Computed values

formula, symmetry, system, method, remark, result, experiment
K1 O6 V1 W1, "Cc, no. 9", -, DFT (r2SCAN), -, calculated density 4.65 g cm⁻³; E_compound − E_competing phases 16 meV per atom; E_coh per atom 5.81 eV/atom, -
O1 Se1 Th1, "P4/nmm, no. 129", -, r2SCAN+rVV10, -, formation energy per atom -3.27 eV/atom, -
Al1 As2 Li1, "Pca21, no. 29", -, r2SCANh, -, formation energy per atom -0.46 eV/atom, -
B4 Ir1 Rh4 Sr2, "Fmmm, no. 69", -, DFT (r2SCAN), -, bulk elastic modulus 175 GPa, -
Sb2TeSe2, Pnma, -, r2SCAN+rVV10, -, atomic volume 29.4 Å3/atom, Sb2TeSe2 (R3m): volume 28.79 Å³/atom (diffraction)
As2 Ca2 Zn1(100), "Pm, no. 6", -, DFT (r2SCAN), may be polar, surface energy γ 0.83 J/m², -
Hf3 S5 Te1, "P31m, no. 157", -, DD-RSH-CAM with spin-orbit coupling, -, theoretical band gap Eg 1.50 eV, -
Te2Se4, P-1, -, r2SCAN+rVV10, -, atomic volume 29.5 Å3/atom, -
Zr2CH2, "P-3m1, no. 164", -, DFT (r2SCAN), -, calculated density 6.09 g cm⁻³; E_compound − E_competing phases -127 meV per atom; E_coh per atom 5.64 eV/atom; electronic DOS g(EF) 0.13 per eV per atom, -
Co4Ge3Sb6Se3, R-3, "(3-1-21) surface, no spin", DFT (r2SCAN), -, surface energy γ 0.94 J/m², -
Ga7 Rh3, "Im-3m, no. 229", -, DFT (r2SCAN), -, atomic volume 16.5 Å3/atom, -
B2 Ir1 La2 Ni1, "P21, no. 4", -, DFT (PBEsol), -, modulus of elasticity in shear 32 GPa; E 87 GPa, -
Zr3SiC2, P63/mmc, (20-21) surface, DFT (r2SCAN), -, surface energy γ 2.00 J/m², -
Cs1 K1 Rb1 Sb1(111), "F-43m, no. 216", alternate slab termination, r2SCAN+rVV10, may be polar, surface energy γ 0.36 J/m², -
Mo2Tc, P-3m1, (0001) surface, r2SCAN+rVV10, -, surface energy γ 3.32 J/m², -
Cu1 Na1 O2, "Cmcm, no. 63", -, r2SCAN+U, -, atomic volume 11.4 Å3/atom, Cu1 Na1 O2 (C2/m): volume 11.44 Å³/atom (diffraction)
ordered Hg0.25Cd0.5Zn0.25Sb(010), "P21, no. 4", -, DFT (r2SCAN), -, surface energy γ 0.36 J/m², -
O2 Zr1, "Pbcn, no. 60", -, DFT (r2SCAN), -, calculated density 5.48 g cm⁻³; E_compound − E_competing phases 41 meV per atom; E_coh per atom 7.49 eV/atom, "O2 Zr1 (phase not stated): cohesive energy 7.6 eV per atom; O2 Zr1 (α, P21/c): density 5.68 g/cm³"
zincblende AgI, -, element: Ag, "r2SCAN+rVV10, harmonic", -, one-dimensional root-mean-square displacement of silver at 298 K from dispersion-corrected r2SCAN 0.292 Å, -
C1 Os2 Tc2, "P63/mmc, no. 194", -, DFT (r2SCAN), -, calculated density 15.80 g cm⁻³; E_coh per atom 7.32 eV/atom; electronic DOS g(EF) 0.52 per eV per atom, -
Nb1 O3 Y1, "P21, no. 4", treated as non-magnetic, r2SCAN+rVV10, -, formation energy per atom -3.38 eV/atom, -
Ni2 O4 Si1, "Fd-3m, no. 227", temperature: 300, "Boltzmann equation in PET-OMat, on a structure that the potential relaxed and DFT didn't", -, "off-diagonal fraction κOD/κL at 300 K (phonon Boltzmann transport, MLFF) 1.77 %; relative contribution of four-phonon processes to the scattering of heat-carrying modes at 300 K, from the Boltzmann transport equation with a machine-learned potential 3.2 %; phonon mean free path at 50% cumulative lattice thermal conductivity at 300 K (BTE, machine-learning potential) 96.7 nm; lattice thermal conductivity along the a axis at 300 K from the Boltzmann transport equation with a machine learning interatomic potential 25.10 W m⁻¹ K⁻¹; lattice thermal conductivity along the b axis at 300 K from the Boltzmann transport equation with a machine-learning potential 25.10 W m⁻¹ K⁻¹; c-axis lattice thermal conductivity at 300 K from the Boltzmann transport equation with a machine-learned potential 25.10 W m⁻¹ K⁻¹", -
half-Heusler MgAuSn, -, "wavelength: 633, thickness: 10", DFT (PBEsol), -, "lowest plasma energy ħω_p over all polarisations 6.63 eV; ωp,mid/ωp,max (principal values) 1; reflectance (633 nm) 30 %; energy width of the hyperbolic regime 0.00 eV; difference in %R between polarizations (λ = 633 nm) 0 points; color coordinate difference a* − b* 33", -
Ru1 Si4 Ti1 V10, "I-42m, no. 121", -, DFT (r2SCAN), -, atomic volume 12.9 Å3/atom, -